First-principles data

Within PBEsol+D3(BJ), zinc-blende ZnO is found to have a calculated min. direct gap of 0.613 eV. As measured, it has a band gap of 3.27 eV (zinc blende).
Within HSE06@PBE, Ta2O5 [Pmmn] (+3% biaxial strain in the (100) plane) is found to have a calculated min. direct gap of 4.942 eV. When unstrained Ta2O5 (Amm2) is measured, the band gap is 4.0 eV (powder, diffuse reflectance).
Mg4SeTe3 [P3m1, trigonal] was studied in WC, where its calculated min. direct gap equals 2.013 eV.
MgZnO2 [R-3m, rhombohedral] (+1% biaxial strain parallel to (0001)) was studied in HSE06@PBE, where its calculated min. direct gap equals 4.409 eV. In the lab, MgZnO2 (alloy, P63mc) shows a band gap of 4.5 eV (film).
Na2PtO6 [R-3, rhombohedral] was studied in HSE, where its calculated min. direct gap equals 3.000 eV.
Within HSE06@PBE, AlGa2P2As [I-4m2, tetragonal] is found to have a calculated min. direct gap of 2.203 eV.
Within HSE06+D3(BJ)-ATM, Zr3TiSe8 [Amm2, orthorhombic] is found to have a calculated min. direct gap of 1.489 eV.
Within HSE, YCu2InO4 [C2/m, monoclinic] is found to have a calculated min. direct gap of 2.670 eV.
Within LDA (VWN), Mo2SeTe3 [P3m1, trigonal] (-2% axial strain in the [0001] direction) is found to have a calculated min. direct gap of 0.824 eV.
rhombohedral LaAlO3 (+2% biaxial strain parallel to (11-20)) was studied in HSE06@PBE, where its calculated min. direct gap equals 5.285 eV. Experiment gives unstrained LaAlO3 (perovskite, R-3c) a band gap of 5.6 eV.
Within HSE06@PBE, Ge4SSe3 [Pm, monoclinic] (-1% axial strain in the [001] direction) is found to have a calculated min. direct gap of 1.475 eV.
Al2O3 [C2/m] (on the lattice of Ga2O3) was studied in HSE06@PBE, where its calculated min. direct gap equals 5.308 eV. When unstrained Al2O3 (R-3c) is measured, the band gap is 9.0 eV.